Calculated properties

formula  symmetry  system  theory  remark  enthalpy of formation [eV per atom]  expt.
HfₓW₁₋ₓSe₂ (x = 0.857)  #164  disordered solid solution  r2SCAN+rVV10  -  -1.35  -
ScₓZr₁₋ₓN (x = 0.5)  #225  disordered solid solution  DFT (r2SCAN)  Its Zr was calculated without spin, though such an ion may have a moment. In our three tests the state with spin was the lower, so these values may be a wrong state's  -2.10  -
V₅S₈  #12  -  DFT (r2SCAN)  -  -1.20  -
ZnₓGe₁₋ₓTe (x = 0.943)  #216  disordered solid solution  r2SCAN+rVV10  -  -0.47  -
Ga0.867Au0.133Sb  F-43m  random alloy  r2SCAN+rVV10  Its Au was calculated without spin, though such an ion may have a moment. In our three tests the state with spin was the lower, so these values may be a wrong state's  -0.13  -
scheelite-type BaMoO₄  #88  -  DFT (r2SCAN)  -  -2.76  formation enthalpy = -1548 kJ/mol (scheelite, tetragonal, powder, 298.15 K, solution calorimetry)
Nb0.75Al0.25B2  P6/mmm  random alloy  DFT (r2SCAN)  -  -0.57  -
Al3NiC3  R-3m  random alloy  DFT (r2SCAN)  -  0.14  -
Zn₂WO₄  #15  -  DFT (r2SCAN)  -  -1.76  -
Sr₂IrAl  #160  -  r2SCAN+rVV10  -  -0.45  -
ZnSiₓGe₁₋ₓN₂ (x = 0.625)  #33  disordered solid solution  DFT (r2SCAN)  -  -0.72  -
NbₓTa₁₋ₓAs (x = 0.5)  #109  disordered solid solution  DFT (r2SCAN)  -  -0.72  -
3R-MoSeS  R3m  -  r2SCAN+rVV10  -  -0.87  -
Zn0.75Sn0.25O  P63mc  random alloy  DFT (r2SCAN)  The cell didn't keep the structure that is given, since its atoms moved up to 1.8 Å from their sites, so its values are those of a distorted form  -1.43  -
TiSe  Pnma  -  DFT (r2SCAN)  -  -1.27  TiSe (phase not stated): formation enthalpy = -222 kJ/mol (298.15 K, provisional value, uncertainty 42 kJ/mol, phase homogeneity range uncertain, calorimetry)
Si₂Te  #63  -  r2SCAN+rVV10  -  0.00  -
CdₓZn₁₋ₓS (x = 0.75)  #186  disordered solid solution  r2SCAN+rVV10  -  -0.82  -
MgₓSn₁₋ₓO (x = 0.877)  #225  disordered solid solution  DFT (r2SCAN)  The cell didn't keep the structure that is given, since its atoms moved up to 1.1 Å from their sites and it was strained by 7%, so its values are those of a distorted form  -2.60  -
CrICl₂  #12  -  r2SCAN+U+rVV10  -  -1.13  CrICl2 (phase not stated): formation enthalpy = -100 kcal/mol, or -1.08 eV/atom (298 K)
hollandite BaRu₆O₁₂  #85  -  DFT (r2SCAN)  -  -1.37  -
Pd2Sb  Cmc21  -  DFT (r2SCAN)  -  -0.45  -
BiGe₄Te₅  #71  -  r2SCAN+rVV10  -  0.00  -
GdOI  #129  -  r2SCAN+rVV10  -  -3.00  -
BeGaI3  Ama2  -  r2SCAN+rVV10  -  -0.45  -
Sn0.952W0.048S2  P-3m1  random alloy  r2SCAN+rVV10  -  -0.51  -
PbSb2O6-type SrSb₂O₆  -  -  DFT (r2SCAN)  -  -2.08  -
MnS2  Pnnm  -  DFT (r2SCAN)  -  -0.62  MnS2 (Pa-3): formation enthalpy = -210 kJ/mol (298 K, thermochemical tables)
α-NaFeO2-type SrHfN₂  #166  -  DFT (r2SCAN)  -  -1.60  -
1T-HfS₂  #164  -  r2SCAN+rVV10  -  -1.81  -
Sr(ScₓTb₁₋ₓ)₂S₄ (x = 0.25)  #62  disordered solid solution  DFT (r2SCAN)  -  -2.41  -
LuNiBC  #129  -  DFT (r2SCAN)  -  -0.64  -
Ba₃Lu₄O₉  #146  -  DFT (r2SCAN)  -  -3.49  -